Within r²SCAN+D3(BJ), monoclinic Bi1 I1 Se1 in C2/m (remark: without LO-TO splitting) is found to have a highest Γ-point phonon frequency of 186 cm^-1. In the lab, Bi1 I1 Se1 (Pnma) shows a highest zone-centre phonon of 181 cm⁻¹ (film, Raman). Ta5V in Cmmm (+1.5% biaxial strain in the (010) plane) was studied in r²SCAN+SOC, where its calculated E_gap equals 0.00 eV. Within LDA, CuIrGa2 in Fm-3m (remark: without LO-TO splitting) is found to have a highest Γ-point phonon frequency of 193 cm^-1. Within GGA-PBEsol, GaBP2 in Cm is found to have a formation energy from the elements of -0.30 eV atom⁻¹. Within GGA-PBEsol, BaTlSb in Cmc21 is found to have an atomic volume of 37.2 Å^3/atom. monoclinic ordered Ba2AuAs0.5P0.5 in P2/m was studied in GGA-PBEsol (remark: doubtful), where its direction-averaged hole mass mh (harmonic mean) equals 0.776 m_0. Within LDA, monoclinic Al1 O3 Sc1 in P21/m ((100) biaxial strain, ε = -3%) is found to have a calculated E_gap of 4.83 eV. Within r²SCAN+rVV10, trigonal In1 Si1 Te3 in P-31m (remark: without LO-TO splitting) is found to have a highest Γ-point phonon frequency of 488 cm^-1. orthorhombic ordered CaS0.25Se0.75 in Cmmm was studied in PET-OMat-S (machine-learned potential), where its formation energy from the elements equals -2.05 eV atom⁻¹. Within mBEEF, hexagonal Ni1 Ru5 in P-6m2 is found to have a DOS within ~0.2 eV of EF of 0.867 states/eV per atom. Within BEEF-vdW, Cu3Au-type VIr3 (at a pressure of 3 GPa) is found to have an atomic volume of 14.1 Å^3/atom. In experiments on VIr3 (Pm-3m) at ambient pressure, the volume is 13.85 Å³/atom (diffraction). Within GW (G₀W₀@r²SCAN), trigonal ordered In0.5Al0.5N in P3m1 ((11-20) biaxial strain, ε = -1%) is found to have a calculated E_gap of 2.23 eV. As measured, In0.5Al0.5N (alloy, wurtzite, P63mc) has an optical gap of 2.56 eV (film, sputtered on sapphire, degenerate n-type 10^20-10^21 cm-3, Burstein-Moss shifted). Within PET-OMAD-S (machine-learned potential), MgHgZnTe3 in Cm is found to have a Hill-averaged shear modulus GH of 13.64 GPa, an isotropic Young's modulus in the Voigt–Reuss–Hill (VRH) scheme of 36.77 GPa, a Hill-averaged Poisson ratio of 0.348, a longitudinal sound speed in the polycrystalline material of 3.165 km s⁻¹, an isotropic aggregate VS of 1.527 km s⁻¹ and a θD^el of 161.2 K. tetragonal Nb1 Pd2 Zn3 in P4mm was studied in MACE-MPA-0 (machine-learned potential), where its elastic tensor component C44 equals 71.43 GPa, its Hill-averaged Poisson ratio equals 0.355, its longitudinal sound speed in the polycrystalline material equals 4.317 km s⁻¹, its isotropic aggregate VS equals 2.048 km s⁻¹ and its θD^el equals 277.0 K. Within GGA-PBEsol, tetragonal Au1 In1 Ni2 in I-4m2 is found to have a DOS within ~0.2 eV of EF of 0.594 states/eV per atom, a mean Fermi speed of 4.627 10⁵ m/s, a Hill-averaged shear modulus GH of 41.41 GPa, an isotropic Young's modulus in the Voigt–Reuss–Hill (VRH) scheme of 114.8 GPa, an elastic tensor component C11 of 193.1 GPa and an elastic tensor component C12 of 165.7 GPa. Within r²SCAN, rhombohedral In1 Zn2 in R-3m is found to have a formation energy from the elements of 0.17 eV atom⁻¹. Within HSE, BaPt2Li4 in I4/mmm is found to have a lowest optical-branch frequency at the BZ center (negative for an imaginary mode) of 35.24 cm^-1. trigonal ordered Hf0.25Zr0.25Ti0.5S2 in P3m1 was studied in LC-ωPBE, where its calculated E_gap equals 5.51 eV. Within rVV10, rhombohedral Bi1 Ge2 Sb1 Te5 in R3m is found to have an atomic volume of 32.9 Å^3/atom. MgCd3Zn3Se7 in R3m was studied in GGA-PBEsol (remark: without LO-TO splitting), where its highest Γ-point phonon frequency equals 314 cm^-1. Within HSE06+D3(BJ), Al2S3 in C2/m (-3% biaxial strain in the (001) plane, other dimensions held) is found to have a lowest optical-branch frequency at the BZ center (negative for an imaginary mode) of 27.38 cm^-1. Within revTPSS, orthorhombic Hg1 S1 Te2 Zn2 in Imm2 (constrained to the Cd2HgSTe2 lattice) (remark: doubtful: the gap is so narrow that the bands may be crossed or inverted) is found to have a calculated E_gap of 0.10 eV. Within PET-MAD-S 1.6 (machine-learned potential), rhombohedral Ag1 Ga1 S2 in R3m is found to have an energy per atom referenced to the P3m1 structure of 20.58 meV/atom. Ga2SeS in P2/m was studied in r²SCAN, where its lowest optical-branch frequency at the BZ center (negative for an imaginary mode) equals 58.15 cm^-1. tetragonal Ir1 Pt2 Zn1 in P4/mmm was studied in PET-MAD-S 1.6 (machine-learned potential), where its lowest optical-branch frequency at the BZ center (negative for an imaginary mode) equals 89.85 cm^-1. Within r²SCAN, Ag3Sc2Au2Zn in P-4m2 is found to have a DOS within ~0.2 eV of EF of 0.436 states/eV per atom. orthorhombic ordered Cs0.25K0.75Cl in Cmmm ((010) biaxial strain, ε = +4.5%) was studied in PET-OMAD-S (machine-learned potential) (remark: without LO-TO splitting), where its highest Γ-point phonon frequency equals 162 cm^-1. Within r²SCAN+SOC, hexagonal As1 C2 Sb1 Zr4 in P-6m2 is found to have a formation energy from the elements of -1.06 eV atom⁻¹. Within r²SCAN, hexagonal C2 Ge1 P1 Zr4 in P-6m2 is found to have an e-ph resistivity at room temperature (I ∥ ab) of 25.36 μΩ-cm, a c-axis electron-phonon resistivity at room temperature of 134.5 μΩ-cm, an electron-phonon interaction constant lambda of 0.329 and a mean free path le of conduction electrons at room temperature of 6.514 nm. tetragonal C3 Mo1 Si2 in I-4m2 was studied in r²SCAN, where its volumetric mass density equals 4.627 g/cm³, its mean nearest-neighbour distance equals 1.918 Å, its unit cell dimension a equals 3.103 Å, its length of lattice vector c equals 14.02 Å and its average Mo-site bond length (4 nearest neighbors) equals 2.045 Å. Within r²SCAN, orthorhombic Au1 K1 O2 in Cmcm ((001) biaxial strain, ε = +1.5%) is found to have a static k value of 6.2. Within HSE, hexagonal Mo2 Se2 Te4 W1 in P-6m2 is found to have a calculated E_gap of 0.90 eV.